Calculations on LiGaS2 (R3m) with MACE-MPA-0 (machine-learned potential) yield an average volume per atom of 18.1 Å³ per atom. Experiment gives LiGaS2 (Pna21) a volume of 20.01 Å³/atom (diffraction).

With PET-OMAD-S+D3(BJ) (machine-learned potential), we obtain for BaSr2Sn3O9 (barium strontium tin oxide) (P4/mmm, tetragonal) (+1.6% biaxial strain in the (001) plane) a strain energy of 7.188 meV per atom and an average in-plane stress (tensile positive) of 5.195 GPa.

Calculations on orthorhombic NiSi (Pnma, orthorhombic) with DFT (PBE) yield a longest Ni–X distance (X = first-shell neighbor) of 2.699 Å.

With HSE06 hybrid DFT, we obtain for a two-dimensional structure of Sb2S3 a calculated lowest direct band-gap energy E_dir of 1.440 eV.

With DFT (PBEsol), we obtain for Ba2ZrTiO6 (P4mm) a calculated lowest direct band-gap energy E_dir of 2.004 eV.

Calculations on SrCdZnAs2 (strontium cadmium zinc arsenide) (P3m1, trigonal) (+3% biaxial strain in the (0001) plane, other dimensions held) with r2SCAN+D4 yield a lowest zone-center optical phonon frequency (negative if imaginary) of 60.60 1/cm.

With DFT-LDA, we obtain for Mg7PbSe6Te2 (Amm2, orthorhombic) a ΔH_f of -1.00 eV/atom.

With DFT (PBE), we obtain for a sheet of MnGa2S4 (remark: doubtful) an E_vac − E_F of 5.65 eV.

With DFT (PBEsol), we obtain for Si3C (R3m, rhombohedral) (at 20 GPa) a (V − V_0)/V_0 of -15.83 %.

With DFT-LDA, we obtain for K2AgBr3 (potassium silver bromide) (P-3m1, trigonal) a Debye temperature from elastic constants of 172.2 K.

With MACE-MPA-0 (machine-learned potential), we obtain for Ca2GeO4 (Pbam) an incompressibility of 124 GPa.

Calculations on CSi9 (I-4m2, tetragonal) with vdW-DF-cx (remark: doubtful) yield an average DOS within approximately ±0.2 eV of the Fermi level of 0.039 states/eV per atom.

Calculations on SrFeCO2 (P4/mmm, tetragonal) (+1.5% uniaxial strain along [001]) with DFT (PBE) yield a net spin moment of 0.34 μB per atom.

With DFT (PBE), we obtain for SrGeTeSe6 (P312) an average volume per atom of 29.8 Å³ per atom.

With DFT (PBEsol), we obtain for CsGaOSe (Pmm2, orthorhombic) an average volume per atom of 25.0 Å³ per atom.

With DFT (PBEsol), we obtain for W (Im-3m, cubic) a crystal density of 19.45 g cm⁻³, a nearest-neighbor distance averaged over all atoms of 2.732 Å, a unit-cell parameter a of 3.155 Å and a mean distance between the tungsten site and the 8 closest atoms of 2.732 Å. Experimentally, it has a density of 19.25 g/cm³ (near STP) and a = 3.16 Å (powder, Debye-Scherrer X-ray diffraction).